Formula & Space group & System & Functional & Remark & Result & lab value \\
\hline
TaVNbN₃ & P3 & - & DFT (PBE) & - & density of states within about 0.4 eV of the Fermi level 0.208 states/eV per atom & - \\
TaSnSe₄ & P2/m & V_{Se}× center (next to 1 Sn and 2 Ta), 24-site supercell, all Δμ = 0 relative to the elemental phases & DFT-LDA & doubtful: it includes the strain energy of another functional's geometry & formation energy 1.75 eV & - \\
Sn₂GeSiO₈ & Cmm2 & Oᵢ× center, 24-site supercell, all Δμ = 0 relative to the elemental phases & DFT (PBE) & doubtful: it includes the strain energy of another functional's geometry & formation energy 2.93 eV & - \\
ordered Hf₀.₅Ti₀.₅N & Pmmn & - & DFT (PBEsol) & - & density of states within about 0.2 eV of the Fermi level 0.355 states/eV per atom & - \\
Ni₃Ga₄(0 0 1) & C2/m & 4.6 Å thick layer & DFT (PBE) & doubtful: it includes the strain energy of another functional's geometry & surface energy 1.08 J/m² & - \\
NbWReS₆ & Cm & two-dimensional structure, 2 monolayers & MACE-MPA-0+D3(BJ) (machine-learned potential) & - & cleavage energy 0.57 J/m² & - \\
ordered In₀.₈Ga₀.₂Sb & R3m & - & LAK & doubtful & density of states within about 0.4 eV of the Fermi level 0.028 states/eV per atom & - \\
Y₄MgZnS₈ & F4̄3m & - & rev-vdW-DF2 & - & formation energy -1.95 eV per atom & - \\
B2 CoAl & Pm-3m & (110) surface, 4.0 Å film & r2SCAN meta-GGA & - & density of states within about 0.2 eV of the Fermi level 1.235 states/eV per atom & - \\
B₃N₂P & P3m1 & V_{B}× center (next to 4 N), supercell size: 24 atoms & DFT (PBE) & doubtful & density of states within about 0.4 eV of the Fermi level 0.113 states/eV per atom & - \\
La₃YO₆ & Cm & V_{La}× center (site 2 of 3), supercell size: 30 atoms & DFT-LDA & - & mean outward shift of the defect site's first shell of neighbours 0.286 Å; largest shift of a host atom 0.889 Å & - \\
ordered Hf₀.₇₅Zr₀.₂₅N & Imm2 & Bi_{Hf} center (site 2 of 2), 16.7% Bi doping & DFT (PBEsol) & - & density of states within about 0.4 eV of the Fermi level 0.272 states/eV per atom & - \\
rock-salt cesium bromide & Fm3̄m & Oᵢ× center, 32-atom host supercell, Br-rich regime & r2SCAN+D4 & doubtful: it includes the strain energy of another functional's geometry & formation energy 1.17 eV & - \\
AuCuSn2 & - & (10-10) film, about 7 Å thick, with In for the outermost Sn & r2SCAN meta-GGA & doubtful & density of states within about 0.2 eV of the Fermi level 0.425 states/eV per atom & - \\
InGaSSe & - & Mg_{In} center in a sheet, 1/9 substitution & DFT (PBE) & - & substitution energy -0.21 eV & - \\
RbMo₃Te₃(0001) & P6₃/m & 9.1 Å thick layer & PET-OMAD-S (machine-learned potential) & - & surface energy 0.76 J/m² & - \\
AgBiBa6N2 & P-6m2 & - & WC & - & highest zone-centre vibration of the computed cell 440.3 cm⁻¹ & - \\
BiSb₅Te₉ & Cm & two-dimensional structure, 2 monolayers & HSEsol & - & electron affinity 4.44 eV & - \\
zinc-blende CdSe & F-43m & - & DFT (PBE) & - & volume 29.8 Å³ per atom & CdSe (P63mc): volume 28.05 Å³/atom (diffraction) \\
In₅GaN₆(101̄0) & P31m & 15.6 Å thick layer & optB88-vdW & doubtful: it includes the strain energy of another functional's geometry & surface energy 1.58 J/m² & - \\
Cs2TiBrI4Cl & Cm & - & PET-MAD-S 1.6+D3(BJ) (machine-learned potential) & - & formation energy -1.74 eV per atom & - \\
potassium tetrafluoroaluminate(1 0 0) & I4̄m2 & 18.3 Å thick layer & DFT (PBE) & - & electron affinity 2.78 eV & - \\
RuIrSi₂(1 1 0) & P4/mmm & 14.8 Å thick layer & DFT (PBEsol) & - & density of states within about 0.2 eV of the Fermi level 0.463 states/eV per atom & - \\
ordered KCl₀.₅Br₀.₅(112̄0) & R3̄m & 9.0 Å thick layer & MACE-MPA-0+D3(BJ) (machine-learned potential) & - & surface energy 0.39 J/m² & - \\